Cs3Sb2I9 (P-3m1): theory against experiment

Lattice constant a: calculated: r2SCAN+rVV10 8.39 Å; optB88-vdW 8.425 Å; DFT (LDA) 8.159 Å; revPBE+D3 8.435 Å; DFT-PBEsol 8.343 Å; BEEF-vdW 8.765 Å; DFT-PBE 8.663 Å; PBE0 8.617 Å; LAK 8.567 Å; hybrid DFT (HSE06) 8.619 Å; PBE+D3 8.397 Å; optB86b-vdW 8.38 Å; rVV10 8.427 Å; r2SCANh 8.538 Å | experiment: 8.435 Å (diffraction); 8.407 Å (layered polymorph, 300 K, powder XRD); 8.42 Å
Band gap: calculated: DFT (LDA) 1.13 eV; DFT (r2SCAN) 1.64 eV; rVV10 1.28 eV; DFT-PBEsol 1.24 eV; optB86b-vdW 1.34 eV; GLLB-SC, on the r2SCAN+rVV10 structure 2.22 eV; PBEsol-1/2, on the r2SCAN+rVV10 structure 2.26 eV; PBE0 2.65 eV; hybrid DFT (HSE06) 1.84 eV; r2SCAN with spin-orbit coupling, on the r2SCAN+rVV10 structure 1.41 eV; DFT-PBE 1.56 eV; vdW-DF3-opt2 1.30 eV; vdW-DF-cx 1.33 eV; revPBE+D3 1.43 eV | experiment: 2.04 eV (2D layered, approximate); 1.95 eV (layered polymorph, powder, UV-vis reflectance)
Volume: calculated: DFT-PBEsol 44.38 Å³/atom; DFT (r2SCAN) 47.45 Å³/atom; SCAN 46.56 Å³/atom; hybrid DFT (HSE06) 48.22 Å³/atom; PBE0 48.49 Å³/atom; vdW-DF-cx 44.65 Å³/atom; PET-OMat-S (machine-learned potential) 49.63 Å³/atom; MS2 47.19 Å³/atom; rev-vdW-DF2 45.28 Å³/atom; r2SCAN+rVV10 45.13 Å³/atom; revPBE+D3 45.84 Å³/atom; optB88-vdW 45.76 Å³/atom; DFT-PBE 49.42 Å³/atom; BEEF-vdW 51.23 Å³/atom | experiment: 45.73 Å³/atom (diffraction)